Simulation summary

crystal & space group & system & functional & mean atomic volume [A^3/atom] & measured \\
\hline
Co4HfSi4Zr & C2/m & (010)-plane biaxial strain: +2% & r²SCAN & 13.5 & - \\
AlBi2Ga & P3m1 & - & r²SCAN & 32.2 & - \\
Ba2ZrTiO6 & Fm-3m & +1% uniaxial strain along [110] & GGA-PBE & 14.1 & - \\
O4SiZr & F-43m & - & GGA-PBEsol & 23.3 & O4SiZr (I41/amd): volume = 10.90 Å³/atom (diffraction) \\
AlGaPSb & Pmm2 & - & MS2 & 24.3 & - \\
As2In5PSb2 & Cm & - & PET-OMat-S (machine-learned potential) & 31.6 & - \\
NbV & Cmmm & +2.4% biaxial strain in the (010) plane & GGA-PBE & 16.2 & - \\
BeS3 & P-421m & - & GGA-PBEsol & 19.4 & - \\
AuCuO8Re2 & I-4 & - & SevenNet-l3i5 (machine-learned potential) & 13.9 & - \\
O2Si & Pna2_1 & uniaxially strained by -3% along [001] & MACE-MPA-0 (machine-learned potential) & 15.2 & unstrained O2Si (P3221): volume = 12.55 Å³/atom (diffraction) \\
La2PtO4 & I4/mmm & - & PET-OMat-S (machine-learned potential) & 15.2 & - \\
Si4TiZr & Amm2 & uniaxially strained by -0.5% along [010] & GGA-PBEsol & 15.3 & - \\